Calculated properties

MN12-SX run on Bi1 K1 Se1 Te1 (R3m) finished: computed band gap = 1.9 eV
HSE run on n = 2 Ruddlesden–Popper Sr3Ti2O7 finished: computed band gap = 3.4 eV; vs experiment: band gap 3.22 eV (powder, photoelectrochemical photocurrent spectrum)
PBEsol+D3 run on stannous oxide (Pmn2_1) finished: computed band gap = 1.3 eV; vs experiment: SnO (P4/nmm): band gap 0.7 eV
r²SCAN run on ruthenium disulphide (Pnnm) finished: computed band gap = 1.0 eV; vs experiment: RuS2 (laurite, Pa-3): band gap 1.4 eV (approximate value)
GGA-PBEsol run on Au2In5 (C2/m) finished: computed band gap = 0.0 eV
HSE12s run on Al4 Ga2 P3 Sb3 (P-4m2) finished: computed band gap = 1.1 eV
SOGGA run on Br5 Cl1 Cr1 Cs2 (I4mm), +2.4% biaxial strain in the (001) plane finished: computed band gap = 0.0 eV
r2SCAN-L run on Au1 Pd2 Sn1 (Pmmm), on the lattice of Pd2CuSn finished: computed band gap = 0.0 eV
HSE12s run on B2 Ga1 O6 Y1 (R-3) finished: computed band gap = 7.4 eV
HISS run on La3 N3 Ni2 P2 (I4/mmm) finished: computed band gap = 0.0 eV
GW (G₀W₀@PBE) run on Al3 B2 In1 N6 (P3m1), at 10 GPa finished: computed band gap = 2.2 eV
N12-SX run on FeSi-type ruthenium monosilicide, +1.6% uniaxial strain along [110] finished: computed band gap = 0.8 eV; vs experiment: unstrained RuSi (P213): band gap 0.26 eV (electrical transport)